DFT results

1. W2Ag2CuAl3 (P4mm): DFT (LDA) (remark: doubtful: it includes the strain energy of another functional's geometry) formation energy from the elements 0.25 eV per atom
2. chromium monocarbide (P6_3/mmc, no. 194): PET-OMat-S (machine-learned potential) formation energy from the elements 0.00 eV per atom
3. AgLaPd2Al2 (P-3m1, no. 164): optB88-vdW (remark: doubtful: it includes the strain energy of another functional's geometry) formation energy from the elements -0.70 eV per atom
4. RhIn2 (P4/mmm): DFT (LDA) (remark: doubtful: it includes the strain energy of another functional's geometry) formation energy from the elements -0.33 eV per atom
5. CrW3 (Immm, no. 71): SevenNet-0 (machine-learned potential) formation energy from the elements -0.08 eV per atom
6. HfZrTiN (Cm, no. 8), 1 + 1 superlattice: vdW-DF-C09 (remark: doubtful: it includes the strain energy of another functional's geometry) formation energy from the elements -1.13 eV per atom
7. Ta2Si3 (C2/m, no. 12): DFT-r2SCAN formation energy from the elements -0.27 eV per atom
8. BaSrIn2Sn2H2 (Pm, no. 6), 1 + 1 superlattice: PBEsol+D3(BJ) (remark: doubtful: it includes the strain energy of another functional's geometry) formation energy from the elements -0.48 eV per atom
9. BaCuSi2 (Cmcm, no. 63): MACE-MPA-0 (machine-learned potential) formation energy from the elements -0.27 eV per atom
10. FeRuN4 (P2_12_12, no. 18), 2 + 2 superlattice: DFT (LDA) formation energy from the elements -0.16 eV per atom
11. Ir3Co (I4/mmm): DFT-PBEsol formation energy from the elements 0.01 eV per atom
12. Ti3Sn (Pm-3m, no. 221): MACE-MPA-0 (machine-learned potential) formation energy from the elements -0.28 eV per atom
13. Cu3AsSe4 (P-43m): MACE-MPA-0 (machine-learned potential) formation energy from the elements -0.15 eV per atom [lab value: Cu3AsSe4 (I-42m): formation enthalpy = -150 kJ/mol, or -0.19 eV per atom (at 298 K, by electromotive force measurements)]
14. Nb2Mo2C3 (R-3m), 2 + 2 superlattice: SOGGA (remark: doubtful: it includes the strain energy of another functional's geometry) formation energy from the elements -0.24 eV per atom
15. Ir3Sn (Pm-3m, no. 221): DFT-r2SCAN formation energy from the elements 0.04 eV per atom
16. Y3PSbAs (P4/mmm, no. 123), 1 + 1 superlattice: DFT-r2SCAN formation energy from the elements -1.65 eV per atom
17. orthorhombic ditungsten carbide: PET-MAD-S 1.6 (machine-learned potential) formation energy from the elements -0.04 eV per atom [lab value: W2C (phase not stated): formation enthalpy = -26.359 kJ/mol (298 K)]
18. U2BiSbTe2 (P2_1/m, no. 11), 2 + 2 superlattice: DFT-r2SCAN formation energy from the elements -0.90 eV per atom
19. CrB-type vanadium monoboride: DFT-r2SCAN formation energy from the elements -0.91 eV per atom [lab value: formation enthalpy = -138.49 kJ/mol (298 K)]
20. Hf2Al (Cmcm, no. 63): DFT-PBEsol formation energy from the elements -0.25 eV per atom
21. Nb4Cr2IrRh (P4/mmm, no. 123), 1 + 1 superlattice: r2SCAN-L (remark: doubtful: it includes the strain energy of another functional's geometry) formation energy from the elements -0.20 eV per atom
22. YbPdPtPb (P4/mmm, no. 123), 2 + 2 superlattice: MACE-MPA-0 (machine-learned potential) formation energy from the elements -0.53 eV per atom
23. ScCuSi (Pnma, no. 62): DFT-r2SCAN formation energy from the elements -0.69 eV per atom
24. Ti2TaNbBi2 (P4mm), 1 + 1 superlattice: MS-PBEl (remark: doubtful: it includes the strain energy of another functional's geometry) formation energy from the elements -0.01 eV per atom
25. CoRu2Sb (P4/mmm, no. 123): DFT-r2SCAN (remark: not the ground state; doubtful: it includes the strain energy of another functional's geometry) formation energy from the elements 0.17 eV per atom
26. W2Co5Ir5 (Pmmm), 1 + 1 superlattice: SevenNet-0 (machine-learned potential) formation energy from the elements -0.11 eV per atom
27. BeHgSi2As4 (I-4): DFT-PBEsol formation energy from the elements -0.07 eV per atom
28. Pt4CuAuIn2 (P4/mmm), 1 + 1 superlattice: TPSS (remark: doubtful: it includes the strain energy of another functional's geometry) formation energy from the elements -0.35 eV per atom
29. Ba2Mg4Au2ZnCd (P4mm, no. 99), 2 + 2 superlattice: DFT-HSE06 formation energy from the elements -0.39 eV per atom
30. HfPb2 (Cmcm, no. 63): rMS-RPBEl (remark: doubtful: it includes the strain energy of another functional's geometry) formation energy from the elements 0.07 eV per atom
31. TlRbLi2Te2 (P4mm): DFT-r2SCAN (remark: doubtful: it includes the strain energy of another functional's geometry) formation energy from the elements -1.00 eV per atom
32. SrCaGe2N2 (P4mm), 1 + 1 superlattice: DFT-PBEsol formation energy from the elements -0.69 eV per atom